Calculated properties

## zinc blende boron phosphide, under an applied pressure of 5 GPa
GW (G0W0@PBE) results
calculated energy band gap: 1.93 eV
observed: BP (zincblende, F-43m) at ambient pressure: band gap 2.1 eV (300 K)

## B3 zinc(II) oxide
PET-OMAD-S (machine-learned potential) results
mean phonon thermal conductivity κph at a temperature of 300 K: 50.82 W/m·K
κl,avg (300 K, no isotope scattering): 56.35 W/m·K
observed: ZnO (P63mc): thermal conductivity 60 W/(m K) (ceramic, 298 K, 0.5% porosity)

## Cs2TeI6 (space group Fm-3m), at 2 GPa
DFT-r2SCAN results
remark: without LO-TO splitting
ω_max(Γ): 169 cm⁻¹

## HfTi2CN2 (space group I4/mmm, tetragonal)
vdW-DF-cx results
DOS near EF (about ±0.2 eV): 0.368 states/eV per atom

## zinc blende Si0.5Ge0.5
DFT-r2SCAN results
volume: 21.4 Å3/atom

## BiSnK (space group P63mc, hexagonal)
DFT-PBEsol results
volume: 37.7 Å3/atom

## ordered In0.25Sc0.25Al0.5N (space group R-3m, rhombohedral)
DFT-PBEsol results
bulk modulus K: 224 GPa

## B4 magnesium selenide
DFT-PBE results
volume: 26.9 Å3/atom

## NiZr2 (space group I4/mcm, tetragonal)
DFT-PBEsol results
bulk resistivity at room temperature: 65.7 uOhm cm

## CrB-type calcium monosilicide, under an applied pressure of 4 GPa
DFT (LDA) results
DOS near EF (about ±0.2 eV): 0.460 states/eV per atom

## GaSrSiH (space group P3m1, trigonal)
DFT-PBE results
volume: 19.2 Å3/atom
observed: volume 19.00 Å³/atom (diffraction)

## cadmium telluride
MS2 results
electron effective mass: 0.08 mₑ
observed: electron mass 0.096 m_e (zincblende, 298 K)

## Au5Cd (space group F-43m, cubic)
PBE+D3(BJ) results
DOS near EF (about ±0.2 eV): 0.249 states/eV per atom

## Ni2LuGe2 (space group I4/mmm, tetragonal)
PET-OMat-S (machine-learned potential) results
volume: 15.7 Å3/atom

## α-strontium
DFT (LDA) results
volume: 48.7 Å3/atom
observed: volume 56.32 Å³/atom (diffraction)

## Al3N2P (space group P3m1, trigonal)
PET-MAD-S 1.6 (machine-learned potential) results
bulk modulus K: 145 GPa

## elemental silver
DFT-r2SCAN results
DOS near EF (about ±0.4 eV): 0.256 states/eV per atom
direction-averaged Drude plasma frequency: 9.339 eV
direction-averaged ρλ: 8.512 10⁻¹⁶ Ω m²
observed: plasma energy 9.01 eV

## NbZrHf2N4 (space group I-4m2, tetragonal)
RPBE results
volume: 11.8 Å3/atom

## β-LiAl (space group Fd-3m), +2% biaxial strain in the (001) plane
DFT-r2SCAN results
volume: 16.3 Å3/atom

## aluminum nitride
DFT-PBEsol results
Voigt–Reuss–Hill shear modulus: 120.2 GPa
Hill-averaged Young's modulus: 300.8 GPa
second-order elastic constant C11: 380.9 GPa
second-order elastic constant C12: 136.3 GPa
second-order elastic constant C13: 106.1 GPa
observed: shear modulus 130 GPa (polycrystal, ultrasonic), Young's modulus 310 GPa (hexagonal), C11 410.5 GPa (single crystal, 300 K), C12 140 GPa (wurtzite, 300 K), C13 98.9 GPa (single crystal, ultrasonic pulse-echo)

## ordered In0.5Ga0.5P0.5Sb0.5 (space group P4mm, tetragonal)
DFT-PBEsol results
bulk modulus K: 50 GPa

## ordered Ta0.25Nb0.75C (space group Pm-3m, cubic)
DFT-PBEsol results
volume: 11.0 Å3/atom

## lonsdaleite (carbon) (space group P63/mmc, hexagonal)
PET-OMAD-S (machine-learned potential) results
remark: without LO-TO splitting
ω_max(Γ): 1279 cm⁻¹
observed: C (diamond, Fd-3m): highest zone-centre phonon 1332 cm⁻¹ (single crystal, T2g, Raman)

## aluminum arsenide, -0.8% biaxial strain parallel to (110)
DFT-PBEsol results
calculated energy band gap: 1.24 eV
observed: unstrained AlAs (F-43m): band gap 2.15 eV (300 K)

## PTO (space group P4mm, tetragonal), +1% biaxial strain parallel to (001)
DFT-PBEsol results
frequency of the lowest Γ-point optical mode (negative values denote imaginary frequencies): 74.00 cm⁻¹
mean phonon thermal conductivity κph at a temperature of 300 K: 3.745 W/m·K
lattice thermal conductivity perpendicular to the c axis at 300 K: 4.332 W/m·K
κl,avg (300 K, no isotope scattering): 3.753 W/m·K
observed: unstrained PbTiO3 (P4mm): thermal conductivity 2 W/(m K) (single crystal)

## TiSiC2 (space group P-4m2, tetragonal)
DFT-PBEsol results
Debye temperature (elastic): 592.3 K

## zirconium nickel tin half-Heusler
DFT-PBE results
volume: 19.4 Å3/atom
observed: volume 19.04 Å³/atom (diffraction)

## magnesium tin nitride (space group R-3m, rhombohedral), at the lattice parameters of MgGeN2
DFT-PBEsol results
calculated energy band gap: 3.30 eV
observed: unstrained MgSnN2 (alloy, Fm-3m): band gap 2.3 eV

## B19 IrW, biaxially strained by +1.5% in the (001) plane, cell otherwise fixed
DFT-PBEsol results
DOS near EF (about ±0.2 eV): 0.616 states/eV per atom
Fermi velocity averaged over the Fermi surface: 5.770 10⁵ m/s
direction-averaged Drude plasma frequency: 6.472 eV
direction-averaged ρλ: 7.651 10⁻¹⁶ Ω m²
total energy per atom referenced to zero strain: 17.63 meV per atom
mean in-plane stress (negative in compression): 12.36 GPa

## cubic mercuric telluride (space group F-43m, cubic)
DFT-PBEsol results
bulk modulus K: 42 GPa
observed: bulk modulus 42.3 GPa (zincblende)

## tetragonal silicon disulfide (space group I-42d, tetragonal), at the lattice parameters of GeS2
HSE06@PBE results
calculated energy band gap: 4.30 eV

## boron nitride (space group F-43m, cubic), biaxially strained by +1% in the (111) plane, cell otherwise fixed
HSE06@PBE results
calculated energy band gap: 5.81 eV
observed: unstrained BN (cubic, F-43m): band gap 6.0 eV